{"formula": "WRu5Si4", "sg": "P4/mmm", "xc": "optB88-vdW", "remark": "doubtful", "DOS within ~0.2 eV of EF [states/eV per atom]": 0.276}
{"formula": "Ni₂GaGe", "sg": "P6₃/mmc, no. 194", "xc": "MACE-MPA-0 (machine-learned potential)", "lowest zone-center optical phonon frequency (negative if imaginary) [1/cm]": 28.16}
{"formula": "In3GaTeSe3", "sg": "Pm", "xc": "DFT (r2SCAN)", "reciprocal of the direction-averaged inverse hole effective mass [m_e]": 0.735, "highest phonon frequency at q = 0 for the cell used in the calculation [1/cm]": 245.6}
{"formula": "half-Heusler NbIrSn", "xc": "hybrid DFT (HSE06)", "calculated band-gap energy [eV]": 1.3}
{"formula": "Cu₅Mg", "sg": "R32, no. 155", "xc": "DFT (r2SCAN)", "volume [Å3/atom]": 12}
{"formula": "Mo2PtAg", "sg": "Pmm2", "xc": "DFT-PBEsol", "DOS within ~0.2 eV of EF [states/eV per atom]": 0.584, "average vF [10⁵ m/s]": 3.805, "VRH shear modulus G [GPa]": 100.3, "Young's modulus (Voigt–Reuss–Hill average) [GPa]": 265.5, "direction-averaged ωp [eV]": 4.460, "bulk resistivity × MFP, directional mean [10⁻¹⁶ Ω m²]": 12.38}
{"formula": "LiNbRhIn", "sg": "F4̄3m, no. 216", "xc": "DFT-PBEsol", "remark": "without LO-TO splitting", "highest-frequency Γ mode without LO–TO splitting [1/cm]": 415}
{"formula": "CsRbAu2H6", "sg": "I-4m2", "xc": "SevenNet-0 (machine-learned potential)", "E_f [eV per atom]": -0.1}
{"formula": "Mg₄RhAg", "sg": "P4/mmm, no. 123", "case": "at 4.5 GPa", "xc": "PET-OMAD-S (machine-learned potential)", "lowest zone-center optical phonon frequency (negative if imaginary) [1/cm]": 77.12}
{"formula": "VAl", "sg": "Cmmm, no. 65", "xc": "DFT-PBEsol", "DOS within ~0.4 eV of EF [states/eV per atom]": 0.706}
{"formula": "Tl2SnPbTe3", "sg": "Cm", "xc": "PET-MAD-S 1.6 (machine-learned potential)", "remark": "without LO-TO splitting", "highest-frequency Γ mode without LO–TO splitting [1/cm]": 138}
{"formula": "Cs2O", "sg": "Fm-3m", "xc": "HSE06+BSE", "binding energy of the lowest zero-momentum exciton [eV]": 0.471, "spectral position of the lowest-energy bright exciton [eV]": 2.385}
{"formula": "Ti6SeO5", "sg": "P-62m", "case": "+1% biaxial strain in the (10-10) plane", "xc": "r2SCAN+rVV10", "volume [Å3/atom]": 11}
{"formula": "NaBe₄P₃", "sg": "R3̄m, no. 166", "xc": "DFT-PBEsol", "remark": "without LO-TO splitting", "highest-frequency Γ mode without LO–TO splitting [1/cm]": 683}
{"formula": "Hf₃ZrO₈", "sg": "P2/m, no. 10", "xc": "DFT-PBEsol", "reciprocal of the direction-averaged inverse hole effective mass [m_e]": 2.053, "VRH shear modulus G [GPa]": 100.8, "Young's modulus (Voigt–Reuss–Hill average) [GPa]": 262.1, "ν_VRH": 0.300, "vL (polycrystal) [km s⁻¹]": 6.511}
{"formula": "BeHg₃Te₄", "sg": "P4̄m2, no. 115", "xc": "DFT-PBEsol", "lowest zone-center optical phonon frequency (negative if imaginary) [1/cm]": 17.77}
{"formula": "ScGaAl", "sg": "P-6m2", "xc": "DFT (LDA)", "volume [Å3/atom]": 17}
{"formula": "PbZn3S4", "sg": "P-43m", "xc": "PBEsol+D3(BJ)", "volume [Å3/atom]": 22}
{"formula": "AgF", "sg": "P6₃/mmc, no. 194", "case": "+2.4% biaxial strain in the (0001) plane", "xc": "DFT (LDA)", "remark": "doubtful: it relaxed to a cell whose proportions differ from the given one's by over 8%", "DOS within ~0.2 eV of EF [states/eV per atom]": 0.351, "average vF [10⁵ m/s]": 1.464, "strain energy Es [meV/atom]": 2.932, "mean in-plane normal stress in the tension-positive convention [GPa]": 1.743}
{"formula": "InAl₅As₃Bi₃", "sg": "P3m1, no. 156", "xc": "SevenNet-l3i5 (machine-learned potential)", "lowest zone-center optical phonon frequency (negative if imaginary) [1/cm]": 21.67}
{"formula": "inverse Heusler Mn₂NiSn", "xc": "DFT (r2SCAN)", "remark": "not the ground state", "DOS within ~0.2 eV of EF [states/eV per atom]": 1.074, "average vF [10⁵ m/s]": 2.093, "spin polarisation in the vicinity of the Fermi level [%]": -72.30, "highest spin moment of any atom [μ_B]": 4.040}
{"formula": "WPt3Cu2", "sg": "P4/mmm", "xc": "rVV10", "E_f [eV per atom]": -0.2}
{"formula": "FeBe₃", "sg": "P4/mmm, no. 123", "case": "+0.8% uniaxial strain along [110]", "xc": "DFT (r2SCAN)", "remark": "not the ground state", "DOS within ~0.4 eV of EF [states/eV per atom]": 0.339, "highest phonon frequency at q = 0 for the cell used in the calculation [1/cm]": 615.7, "highest spin moment of any atom [μ_B]": 1.710, "strain energy Es [meV/atom]": 0.394, "axial stress under uniaxial loading (tensile positive) [GPa]": 1.896}
{"formula": "Bi₂WO₆", "sg": "Aea2, no. 41", "case": "-2.25% uniaxial strain along [010], other dimensions held", "xc": "CAM-B3LYP", "calculated lowest direct band-gap energy E_dir [eV]": 6.152}
{"formula": "chalcopyrite CuBSe2", "sg": "I-42d", "case": "+3% uniaxial strain along [110]", "xc": "hybrid DFT (HSE06)", "calculated band-gap energy [eV]": 2.3}
{"formula": "GaAl₂N₃", "sg": "I4̄m2, no. 119", "xc": "DFT-PBEsol", "lowest zone-center optical phonon frequency (negative if imaginary) [1/cm]": 210.1, "average ε∞": 4.993, "directionally averaged long-wavelength refractive index": 2.235, "refractive index difference ne − no": -0.003, "observed": "GaAl2N3 (alloy, P63mc): refractive index 2.174 (film, in the basal plane, prism coupling at 632.8 nm)"}
{"formula": "Mg₆NiPtPd₄", "sg": "I4/mmm, no. 139", "case": "+1.6% uniaxial strain along [001]", "xc": "MACE-MPA-0 (machine-learned potential)", "remark": "doubtful: it relaxed to a cell whose proportions differ from the given one's by over 8%", "lowest zone-center optical phonon frequency (negative if imaginary) [1/cm]": 74.21}
{"formula": "Pb₄SiGe₅", "sg": "Cm, no. 8", "xc": "DFT-PBEsol", "DOS within ~0.2 eV of EF [states/eV per atom]": 0.131, "VRH shear modulus G [GPa]": 22.64, "Young's modulus (Voigt–Reuss–Hill average) [GPa]": 58.25, "ν_VRH": 0.286, "vL (polycrystal) [km s⁻¹]": 3.282, "aggregate shear-wave velocity VS [km s⁻¹]": 1.796}
{"formula": "RhGaS", "sg": "Pmn2₁, no. 31", "xc": "hybrid DFT (HSE06)", "bulk elastic modulus [GPa]": 124}
{"formula": "ZrSe₃", "sg": "P2₁/m, no. 11", "case": "+2% uniaxial strain along [010]", "xc": "GFN1-xTB (tight binding)", "remark": "without LO-TO splitting", "highest-frequency Γ mode without LO–TO splitting [1/cm]": 243, "observed": "unstrained ZrSe3 (monoclinic quasi-1D ZrSe3, P21/m): highest zone-centre phonon 300 cm⁻¹ (Raman scattering)"}
{"formula": "TaWMo3", "sg": "I4mm", "xc": "MS1", "volume [Å3/atom]": 16}
{"formula": "Sr₂Ag₃In", "sg": "Cm, no. 8", "xc": "DFT (r2SCAN)", "a-axis length [angstrom]": 11.14, "lattice parameter b [angstrom]": 4.921, "c-axis lattice parameter [angstrom]": 7.868, "crystal density [g/cm^3]": 6.385, "average nearest-neighbor distance ⟨dNN⟩ [angstrom]": 3.001, "lattice angle β of the conventional cell [degrees]": 132.3}